Computed values

optB88-vdW+U run on Rb2MnF6 in Fm-3m, -0.8% biaxial strain in the (111) plane finished: theoretical band gap = 3.66 eV
r2SCAN run on Mg4CBr4 in I4/mmm, at 1.5 GPa finished: average electron effective mass = 0.18 m0
PBEsol run on TaVO₅ in #26 finished: formation energy per atom = -2.54 eV atom⁻¹
revPBE run on L10 FePd finished: D(E) averaged from about 0.2 eV below to about 0.2 eV above E_F = 0.628 states/eV per atom, Fermi-surface average of v_F = 4.808 10⁵ m/s, spin polarization near E_F = -57.86 %, largest single-site spin moment (m_max) = 2.972 Bohr magnetons [expt.: ordered moment 3.01 μB (for Fe, extrapolated from room temperature to 0 K, by neutron diffraction)]
PBEsol run on rutile SnO₂, +3.6% shear, axes [100] and [001] finished: lowest ω_opt(Γ) (< 0 if imaginary) = 102.1 cm^-1
SevenNet-0 (machine-learned potential) run on TiTaNbCo9 in P4mm finished: formation energy per atom = -0.24 eV atom⁻¹
PBE run on HfV₃O₈ in #6 finished: V/N = 16.9 Å³/atom
PBE run on NaAlTe₂ in #140, +4.5% uniaxial deformation along [100], cell otherwise fixed finished: m_h* (harmonic average over directions) = 0.822 m0, E_strain = 3.897 meV/atom, tension-positive uniaxial stress = 0.840 GPa
HSE06@PBE run on SnGeSe2 in Cmc21, +1.6% biaxial strain in the (100) plane finished: theoretical band gap = 0.49 eV
PBE+U run on Mn₂ZrTiO₆ in #146 finished: largest single-site spin moment (m_max) = 4.616 Bohr magnetons
HSE06@PBE run on LiAuF6 in R-3, +1.6% biaxial strain in the (0001) plane finished: theoretical E_g (direct) = 4.381 eV
PBEsol run on In₄Ga₄As₇Sb in #38 finished: lattice constant a = 4.196 Å, b lattice parameter = 8.375 Å, lattice constant c = 23.78 Å, calculated density = 5.501 g cm⁻³, average distance from each atom to its closest neighbor = 2.528 Å, shortest Ga nearest-neighbour distance = 2.483 Å
GFN1-xTB (tight binding) run on In₃P₂As in #164 finished: V/N = 19.8 Å³/atom
PBE+D3(BJ) run on InGa3S4 in P3m1 finished: m_h* (harmonic average over directions) = 0.385 m0
PBE run on ZrSiC2 in Cm, -3% uniaxial strain along [001] finished: lattice constant a = 27.33 Å, b lattice parameter = 3.272 Å, lattice constant c = 5.395 Å, calculated density = 4.933 g cm⁻³, average distance from each atom to its closest neighbor = 1.983 Å, shortest Si nearest-neighbour distance = 1.798 Å
PBE run on Co3Cu in P4/mmm finished: D(E) averaged from about 0.2 eV below to about 0.2 eV above E_F = 1.058 states/eV per atom, Fermi-surface average of v_F = 2.940 10⁵ m/s, spin polarization near E_F = -70.58 %, largest single-site spin moment (m_max) = 1.648 Bohr magnetons
optB88-vdW run on InN in #216 finished: Voigt–Reuss–Hill shear modulus = 48.49 GPa, Hill-averaged Young's modulus = 127.1 GPa, elastic modulus C11 = 147.6 GPa, elastic modulus C12 = 93.62 GPa, elastic modulus C44 = 71.75 GPa, Poisson's ratio (Hill) = 0.310
rev-vdW-DF2 run on TaW₃Te₈ in #44 finished: average distance from each atom to its closest neighbor = 2.744 Å, lattice constant a = 3.574 Å, b lattice parameter = 27.95 Å, lattice constant c = 6.184 Å, average Te-site bond length (3 nearest neighbors) = 2.754 Å
rev-vdW-DF2 run on WMo3Te8 in Imm2, +1% biaxial strain in the (010) plane (remark: doubtful) finished: E_strain = 2.221 meV/atom
r2SCAN run on ZrPdTe₂S₂ in #10 finished: V/N = 24.2 Å³/atom
r²SCAN+D3(BJ) run on wurtzite AlN in P63mc finished: theoretical E_g (direct) = 5.010 eV [expt.: band gap 6.2 eV (2H, 300 K)]
PBE run on HfZrO4 in P-4m2, +1.6% uniaxial strain along [110] finished: V/N = 11.5 Å³/atom
PBE run on rutile TiO₂ (remark: without LO-TO splitting) finished: ω_max(Γ) = 771 cm^-1 [expt.: highest zone-centre phonon 826 cm⁻¹ (rutile, Raman-active B2g mode)]
rigid-ion Morse (force field) run on Sr₃Ti₂SnO₉ in #123, under biaxial strain of +3% in the (001) plane finished: E_strain = 18.03 meV/atom, mean biaxial stress (tension positive) = 7.278 GPa
PBEsol run on Ga₆P₄SbAs in #6, under biaxial strain of -2.4% in the (001) plane finished: V/N = 21.0 Å³/atom
non-SCC DFTB (tight binding) run on β-quartz SiO₂, +0.75% [11̄00] uniaxial strain finished: V/N = 13.1 Å³/atom [expt.: unstrained SiO2 (P6222): volume 13.23 Å³/atom (diffraction)]
LDA run on HgZn₂SeTe₂ in #119 finished: formation energy per atom = -0.37 eV atom⁻¹
revTPSS run on CaSn in Cmcm (remark: doubtful) finished: Fermi-surface average of v_F = 3.896 10⁵ m/s
LDA run on YCrO₃ in #167, -1.5% biaxial strain in (0001), no Poisson relaxation finished: net magnetization = 0.00 μB per atom
r²SCAN+rVV10 run on alpha-GeSe in #62, -0.75% [001] uniaxial strain finished: longest Se bond length in the first coordination shell = 2.564 Å, average lateral strain = 0.190 %
MACE-MPA-0 (machine-learned potential) run on MnFe in #221, +1.5% [111] uniaxial strain finished: V/N = 11.3 Å³/atom
PBE run on HfMoC₂ in #160 finished: calculated density = 8.684 g cm⁻³, average distance from each atom to its closest neighbor = 2.032 Å, lattice constant a = 3.436 Å, lattice constant c = 16.74 Å, average Mo-site bond length (4 nearest neighbors) = 2.028 Å